Computed values

crystal	symmetry	case	functional	remark	result	experimental value
ordered Ga₀.₅Al₀.₅As	P3m1	17% unlike-species pairs, P3m1 ordering	DFT (PBEsol)	-	formation energy -0.36 eV per atom	-
SnGeSeTe	Pm	+3.6% [100]/[010] shear strain	r2SCAN+rVV10	-	hole mass (harmonic mean over directions) 0.407 m_e; energy relative to the unstrained cell 3.992 meV/atom; shear stress 1.269 GPa	-
tetragonal rutile tin(IV) oxide	-	-	r2SCAN meta-GGA	-	volume 12.1 Å³ per atom	volume 11.92 Å³/atom (diffraction)
ScAlB₂N₄	Pm	-3% uniaxial deformation along [001]	GW (G0W0@PBE)	-	computed band gap 3.25 eV	-
ThCr2Si2-type BaNi₂As₂	-	biaxial ε_∥ = +2.25%, (001) plane	DFT-LDA	-	density of states at the Fermi level 0.708 states/eV per atom; energy relative to the unstrained cell 6.378 meV/atom; mean in-plane stress, positive in tension 2.265 GPa	-
VSn₄S₉Se	P3m1	-	DFT (PBE)	-	net magnetic moment 0.07 μB per atom	-
Ag2CuAl	P-6m2	at 4 GPa	r2SCAN+rVV10	-	density of states within about 0.2 eV of the Fermi level 0.196 states/eV per atom	-
HfTaNbC₃	P3m1	-3% uniaxial deformation along [0001]	PW91	-	density of states within about 0.2 eV of the Fermi level 0.265 states/eV per atom	-
Co2NiSi6	P-3m1	-	DFT (PBEsol)	-	volume 12.6 Å³ per atom	-
ordered In₀.₂₅Ga₀.₇₅Se	P3m1	-	r2SCAN+D3(BJ)	-	computed band gap 1.12 eV	-
TiF₃ (titanous fluoride)	-	atomically thin sheet, isotropic in-plane strain of -1%	DFT (PBEsol)	-	work function 4.70 eV	-
EuH2	Fm-3m	-	r2SCAN meta-GGA	doubtful: it includes the strain energy of another functional's geometry	energy relative to the Pnma structure 24.21 meV/atom	-
Co₃PdGeSi₃	R3	-2.4% uniaxial deformation along [0001]	PBE+rVV10L	-	computed band gap 0.00 eV	-
cubic strontium titanium trioxide	Pm3̄m	-1.2% uniaxial deformation along [111]	rigid-ion Morse (force field)	-	energy relative to the unstrained cell 1.665 meV/atom; uniaxial stress, positive in tension -3.690 GPa	-
Cs₂LiGaH₄F₂	C2/m	under uniaxial strain of +2% in the [001] direction, other dimensions fixed	HSE06@PBE	-	computed smallest direct gap 3.577 eV	-
ordered PbS₀.₅Se₀.₅	P4/nmm	-	r2SCAN+rVV10	without LO-TO splitting	highest zone-center phonon frequency 185 cm⁻¹	-
κ-Ga2O3	Pna21	-	DFT (PBEsol)	doubtful	hole mass (harmonic mean over directions) 1.034 m_e	-
TiTaSi₄	F222	-	PW91	-	formation energy -0.50 eV per atom	-
PbHgS2	R3m	-	r2SCAN+D3(BJ)	-	computed band gap 0.67 eV	-
Ga₂InAlP₄	P3m1	20% unlike-species pairs, P3m1 ordering	PET-OMat-S (machine-learned potential)	-	energy relative to the P3m1 order with 40% unlike pairs -1.880 meV/atom	-
P₂S₃ (diphosphorus trisulfide)	C2/m	-	PBE+D3(BJ)	doubtful	shear modulus (Hill average) 25.71 GPa; Young's modulus (Hill average) 59.25 GPa; Poisson's ratio (Hill average) 0.152	-
W3VS8	Pmm2	+1.2% shear strain between [001] and [100]	r2SCAN+rVV10	-	density of states within about 0.4 eV of the Fermi level 0.221 states/eV per atom	-
ordered Mg₀.₇₅Zn₀.₂₅O	Pm3̄m	-	MACE-MPA-0 (machine-learned potential)	-	volume 9.8 Å³ per atom	-
GaTaSe₄	Cmmm	-	PET-OMat-S (machine-learned potential)	without LO-TO splitting	highest zone-center phonon frequency 231 cm⁻¹	-